DFT results

Au₂HfAl in Fm3̄m, No. 225 | vdW-DF3-opt2 | mean atomic volume: 17.7 Å³/atom
gadolinium gallium garnet (Gd₃Ga₅O₁₂) | rev-vdW-DF2 | spin moment at the Gd site: 6.83 μB
chalcopyrite zinc germanium arsenide, r2SCAN-optimized structure | HSE06 | computed energy band gap: 1.02 eV; vs lab value: band gap = 1.15 eV
rock salt barium selenide | PBE | mean atomic volume: 36.9 Å³/atom; vs lab value: volume = 35.94 Å³/atom (diffraction)
Sr₃Cu₂Sc₂O₅S₂ in I4/mmm, No. 139, r2SCAN-optimized structure | B3LYP | computed direct gap Eg^dir: 3.50 eV; vs lab value: optical gap = 3.1 eV (at an unstated temperature)
gamma'-molybdenum monocarbide in P6₃/mmc, No. 194 | r²SCAN | second-order elastic constant C33: 500 GPa | second-order elastic constant C44: 150 GPa | second-order elastic constant C66: 185 GPa
filled skutterudite CeFe₄P₁₂ | optB88-vdW | ΔEf: -0.66 eV per atom
niobium pentabromide (NbBr₅) in P1̄, No. 2 | r2SCANh | ΔEf: -1.05 eV per atom; vs lab value: NbBr5 (phase not stated): formation enthalpy = -0.96188 eV/atom (298 K)
NaSi₃BO₈ in P1̄, No. 2 | HSE06 | ΔEf: -2.76 eV per atom
RbPb₂Cl₅ in P2₁/c, No. 14 | HSE06 | unit-cell edge length a: 9.040 Å | lattice parameter b: 8.250 Å | lattice constant c: 12.730 Å | interaxial angle β: 90.49 deg
inverse spinel nickel ferrite in Imma, No. 74 | BEEF-vdW | G (polycrystalline average): 62.0 GPa | polycrystalline elastic modulus E: 165 GPa | orientation-averaged Poisson's ratio: 0.333; vs lab value: NiFe2O4 (Fd-3m): shear modulus = 73.4 GPa (polycrystal, 298 K), Young's modulus = 180 GPa, Poisson's ratio = 0.327 (polycrystal, 298 K)
zinc selenite (ZnSeO₃) in Pbca, No. 61 | PBEsol | computed direct gap Eg^dir: 4.13 eV